Computed values

Task: estimate the rSCAN result for a sheet of MoTe2.
Answer: workfunction 4.62 eV

Task: estimate the PBE result for Pd2Pt4Ge3 (Amm2).
Answer: density of states N(E) averaged over approximately EF ± 0.4 eV 0.234 states/eV per atom

Task: estimate the r2SCAN result for V substituting for Cr in a sheet of GeCrTe3 (25% V).
Answer: EA 4.96 eV

Q: What does MACE-MPA-0+D3(BJ) (machine-learned potential) give for a neutral S vacancy (V_S) (site 3 of 3) in As2S3 (C2/m, monoclinic) (30-atom cell, As-rich)?
A: The E_form is 0.70 eV.

Task: estimate the PBE result for neutral antisite Al on the Cu sublattice (Al_Cu) (site 1 of 3) in eta2-AlCu (30-atom cell, Al-rich).
Answer: E_form 0.52 eV

Task: estimate the rev-vdW-DF2 result for an atomically thin sheet of MnPSe3 (C2/m, monoclinic) (2 layers).
Answer: mean nearest-neighbour distance 2.322 Å, distance between the outermost atomic planes 10.02 Å and mean spacing of neighbouring layers 6.648 Å

Task: estimate the r2SCAN+rVV10 result for a neutral Se vacancy (6-fold site) in LiAsSe2 (C2/m) (32-atom cell, from the pure elements).
Answer: E_form 1.05 eV

Task: estimate the LDA result for Pb substituting for Al in AlVO4 (P63mc) (1 in 6).
Answer: calculated largest gap near EF 2.437 eV and calculated HOMO-LUMO energy gap ΔEHL 0.259 eV

Q: What does PBE give for the (100) ordered ZnS0.6Te0.4 surface (C2, monoclinic) (4.5 Å film)?
A: The EA is 3.21 eV.

Task: estimate the RPBE result for the Sr-La-In compound SrLa2In (Fm-3m, cubic) (remark: doubtful: the cell and its end members may not have kept one structure).
Answer: enthalpy of mixing ΔH_mix from the Fm-3m end members Sr3In and La3In 27.29 meV/atom

Task: estimate the PET-OMat-S (machine-learned potential) result for the hafnium titanium carbide HfTiC (Cmmm, orthorhombic).
Answer: bulk modulus K 172 GPa

Task: estimate the r2SCAN+D3(BJ) result for an atomically thin sheet of 1T-TiSe2 (1 layer).
Answer: cleavage energy Ecl 0.42 J m-2

Q: What does PBEsol give for the (0001) C40 NbSi2 surface (13.1 Å film)?
A: The mean nearest-neighbour distance is 2.566 Å, the slab thickness between the outermost nuclei is 11.01 Å and the shortest interatomic contact is 2.539 Å.

Task: estimate the PBE result for the (010) ZrTiSiGe surface (P21/m, monoclinic) (3.7 Å film).
Answer: density of states N(E) averaged over approximately EF ± 0.2 eV 1.107 states/eV per atom

Q: What does PBE give for NaLiTaNbO6 (R3, rhombohedral)?
A: The effective mass of electrons is 1.17 m_0.

Task: estimate the r2SCAN+rVV10 result for the (110) TiZrCN surface (P4/mmm, tetragonal) (4.5 Å film) (remark: doubtful: it includes the strain energy of another functional's geometry).
Answer: γ_surf 1.73 J m-2

Task: estimate the PET-MAD-S 1.6 (machine-learned potential) result for neutral interstitial Sn (Sn_i) in tin cadmium telluride SnCdTe2 (R-3m, rhombohedral) (28-atom cell, from the pure elements).
Answer: E_form 1.57 eV

Task: estimate the LDA result for the lead titanium oxide PbTiO3 (I4/mcm, tetragonal).
Answer: mean atomic volume 11.7 Å³/atom
In the lab, PbTiO3 (P4mm) shows a volume of 12.67 Å³/atom (158 K, diffraction).

Q: What does SevenNet-l3i5+D3(BJ) (machine-learned potential) give for the (110) ordered Hf0.5Zr0.5O2 surface (I41/a, tetragonal) (3.6 Å film)?
A: The γ_surf is 1.16 J m-2.

Task: estimate the HSEsol result for a (001) slab of magnesium oxide MgO (Pm-3n, cubic) (9.4 Å film).
Answer: calculated direct gap Eg,dir 1.810 eV
In the lab, bulk MgO (Fm-3m) shows a band gap of 7.8 eV.

Q: What does PBEsol give for Sb on the Ge site (Sb_Ge) in ZnGeN2 (P3m1, trigonal) (1 in 9) (remark: doubtful: it includes the strain energy of another functional's geometry)?
A: The substitutional energy is 2.28 eV.

Q: What does PET-OMat-S (machine-learned potential) give for TiHfCN (P4/mmm) (remark: without LO-TO splitting)?
A: The highest Γ-point phonon frequency is 610 cm^-1.

Q: What does LDA give for Y substituting for Sr in SrH4O3 (Pmc21) (1 in 4) (remark: doubtful)?
A: The net magnetic moment of the simulation cell (spin only) is 0.001 Bohr magnetons and the largest local magnetic moment (spin contribution) is 0.000 Bohr magnetons.

Task: estimate the LDA result for the (110) surface of L10 FeNi (P4/mmm) (8.7 Å film) (remark: doubtful: it includes the strain energy of another functional's geometry).
Answer: γ_surf 3.00 J m-2